Simulation summary

PdSc5Si4 (P4/mmm, No. 123) was studied in PBEsol, where its V/N equals 17.3 Å3/atom.

In experiments on B2O3 (P3121), the volume is 9.05 Å³/atom (diffraction). Within MACE-MPA-0+D3(BJ) (machine-learned potential), alpha-B2O3 (P3_121, No. 152) is found to have a V/N of 9.4 Å3/atom.

In the lab, Sr3GeO (Pnma) at ambient pressure shows a volume of 25.73 Å³/atom (diffraction). Sr3GeO (Pnma) (at 6 GPa) was studied in PET-OMat-S+D3(BJ) (machine-learned potential), where its V/N equals 23.0 Å3/atom.

When unstrained ZrP2O6H2 (P-3m1) is measured, the volume is 12.89 Å³/atom (diffraction). Within rev-vdW-DF2, ZrP2O6H2 (P-3m1, No. 164) (biaxially strained by -1.6% in the (0001) plane) is found to have a V/N of 12.6 Å3/atom.

CuAuK2Se2 (C2/m, No. 12) (biaxially strained by -0.75% in the (010) plane) was studied in PBEsol, where its V/N equals 30.5 Å3/atom.

Within PET-MAD-S 1.6+D3(BJ) (machine-learned potential), ZnMg4SSe4 (P1, No. 1) is found to have a V/N of 24.4 Å3/atom.

Within PBEsol, Zr4N3 (R3m, No. 160) (biaxially strained by +0.8% in the (0001) plane) is found to have a V/N of 13.7 Å3/atom.

Within vdW-DF2, TaSnS2Te2 (P3m1, No. 156) (remark: doubtful: this method may have relaxed the cell to another structure than the given one) is found to have a V/N of 29.2 Å3/atom.